Simulation summary

As measured, MnS2 (Pa-3) has a bulk modulus of 76 GPa (hauerite, static compression). When hauerite (MnS2) [No. 205] is calculated with LDA, the incompressibility is 176 GPa.

We ran DD-RSH-CAM with spin-orbit coupling on Tl2BiP2S7 [C2/c] (on the r2SCAN+rVV10 structure) and found that its calculated band gap Eg is 2.60 eV.

We ran RPBE on Ir2S3 [No. 60] and found that its atomic volume is 16.3 A^3/atom.

We ran r2SCAN on Na6Si3OS8 [No. 14] and found that its calculated smallest direct gap is 4.18 eV.

Measurements on EuS (Fm-3m) find a bulk modulus of 61.5 GPa (NaCl-type (B1), X-ray diffraction under pressure). We ran PBEsol, Reuss's bound at 300 K, on the crystal relaxed again in that on rock-salt EuS and found that its incompressibility is 58 GPa.

Measurements on CdCr2O4 (Fd-3m) find an electronic permittivity of 4.6 (cubic spinel, single crystal, infrared reflectivity fit). When spinel CdCr2O4 [Fd-3m] (on the r2SCAN+U structure) is calculated with r²SCAN+U with independent particles and HSE06's gap, the ion-clamped dielectric constant is 4.36.

When ZnGd2BaO5 [No. 62] is calculated with PBEsol, the ion-clamped dielectric constant is 4.92.

When skutterudite CoAs3 [No. 204] is calculated with rVV10, the elastic stiffness coefficient c33 is 222 GPa, the elastic stiffness coefficient c44 is 70.9 GPa and the elastic stiffness coefficient c66 is 70.9 GPa.

In experiments on RbI (Fm-3m), the zone-centre TO phonon is 74.3 cm⁻¹ (rock-salt). We ran LDA on B1 RbI and found that its TO(Γ) frequency is 85.4 cm⁻¹.

In the lab, Mo3Ni2O8 (P63mc) shows an ordered moment of 1.47 μB (hexagonal, polar honeycomb M2Mo3O8 type, single crystal, for Ni, 2 K, single-crystal neutron diffraction). We ran BEEF-vdW on Mo3Ni2O8 [No. 186] and found that its Ni spin moment is 1.52 Bohr magnetons.

We ran vdW-DF3-opt2 on MoI2 [Cmce] and found that its Mo spin moment is 0.00 Bohr magnetons.

In the lab, Ba(IO3)2·H2O (C2/c) shows b = 7.981 Å (single crystal, 295 K, single-crystal X-ray diffraction, on the paper's own axes). We ran HSE06 on Ba(IO3)2·H2O [No. 15] and found that its lattice parameter a is 13.406 Å, its unit-cell edge length b is 8.176 Å, its c-axis length is 8.989 Å and its β is 131.41 °.

When PbSiO3 (P2/c) is measured, the formation enthalpy is -1144.9 kJ/mol (alamosite, 298.15 K). When PbSiO3 [No. 13] is calculated with vdW-DF-cx, the heat of formation is -2.23 eV per atom.

We ran LC-ωPBE on pyrochlore Ti2Y2O7 (r²SCAN-relaxed geometry) and found that its calculated band gap Eg is 9.77 eV.

When MgTa2O6 (P42/mnm) is measured, the refractive index is 2.07 (in the basal plane, direct focusing in a polarizing microscope). We ran revPBE+D3 on MgTa2O6 [P42/mnm] (remark: of the electrons alone, at long wavelengths) and found that its index of refraction (n) is 2.24 and its birefringence Δn is 0.102.

When Zn2MoO4(TeO3) [P21] is calculated with r2SCAN, the crystal cohesive energy is 4.47 eV per atom.

Experimentally, SnCl2 (Pnma) has a volume of 26.49 Å³/atom (diffraction). We ran RPBE on cotunnite-type SnCl2 [Pnma] (remark: it relaxed far from the starting structure) and found that its atomic volume is 41.6 A^3/atom.

As measured, Sc2ZnS4 (Fd-3m) has a band gap of 2.07 eV (powder, diffuse reflectance). When spinel Sc2ZnS4 (r²SCAN-relaxed geometry) is calculated with HSE06 with spin-orbit coupling, the calculated smallest direct gap is 1.53 eV.

We ran r²SCAN+D4 on CoBr2 [No. 164] and found that its elastic stiffness coefficient c33 is 23.1 GPa, its elastic stiffness coefficient c44 is 5.7 GPa and its elastic stiffness coefficient c66 is 22.6 GPa.

Experimentally, BaSn2S5 (Pccn) has a volume of 25.21 Å³/atom (293 K, diffraction). When BaSn2S5 [Pccn] is calculated with SCAN, the atomic volume is 25.9 A^3/atom.

We ran PBEsol on BiTlTe2 [No. 166] and found that its heat of formation is -0.28 eV per atom.

We ran RPBE on Tl3AsS4 fangite (remark: it relaxed far from the starting structure) and found that its heat of formation is -0.32 eV per atom.

In the lab, BiKSe2 (R-3m) shows a = 4.264, c = 23.029 Å (298 K, synchrotron powder diffraction). When beta-BiKSe2 is calculated with r²SCANh, the lattice parameter a is 4.270 Å and the c-axis length is 23.071 Å.

In the lab, ZnBr2 (I41/acd) shows a volume of 29.42 Å³/atom (diffraction). We ran revPBE on ZnBr2 [No. 142] (remark: it relaxed far from the starting structure) and found that its atomic volume is 42.9 A^3/atom.

When NbS2Cl2 (C2/m) is measured, the band gap is 1.89 eV (single crystal, 298 K, indirect, optical absorption). When NbS2Cl2 [No. 12] (structure relaxed with r2SCAN+rVV10) is calculated with PBE0 (remark: it relaxed far from the starting structure), the calculated band gap Eg is 3.14 eV.

Measurements on NbIr (P4/mmm) find a volume of 15.66 Å³/atom (diffraction). We ran vdW-DF3-opt2 on NbIr [P4/mmm] and found that its atomic volume is 15.8 A^3/atom.

Experimentally, BaGe2 (I41/amd) has a volume of 27.93 Å³/atom (diffraction). We ran PBE on ThSi2-type BaGe2 [I41/amd] and found that its atomic volume is 28.7 A^3/atom.

We ran r2SCAN on wolframite-type MgWO4 [P2/c] and found that its orientation-averaged shear modulus G is 69.0 GPa, its orientation-averaged Young's modulus is 180 GPa, its isotropic Poisson ratio ν is 0.304, its elastic stiffness coefficient c11 is 235 GPa, its elastic stiffness coefficient c12 is 105 GPa and its elastic stiffness coefficient c13 is 105 GPa.

In experiments on Fe12PbO19 (P63/mmc), the band gap is 2.3 eV (n-type electrode). We ran r²SCAN+rVV10 on lead hexaferrite (Fe12PbO19) and found that its calculated band gap Eg is 0.88 eV.

Experiment gives OsAs2 (Pnnm) an optical gap of 0.9 eV (298 K, approximate, diffuse reflectance). We ran G0W0@r²SCAN on omeiite (OsAs2) (r²SCAN-relaxed geometry) and found that its calculated band gap Eg is 1.00 eV.

We ran PBE+D3 on α-CuN3 and found that its ion-clamped dielectric constant is 5.76.

Measurements on PbSe (Fm-3m) find a formation enthalpy of -25.1 kcal/mol (298 K, hot-zone calorimetry). When rock-salt PbSe is calculated with BEEF-vdW, the heat of formation is -0.59 eV per atom.